Calculated properties

Crystal	Space group	Functional	Compression modulus [GPa]	observed
Ba$_2$BiI	P4/mmm, tetragonal	r2SCAN	25	-
Np	Im$\bar{3}$m, cubic	PBEsol	210	Np (Pnma): bulk modulus = 119 GPa (polycrystal, 298 K, From ultrasonic speeds)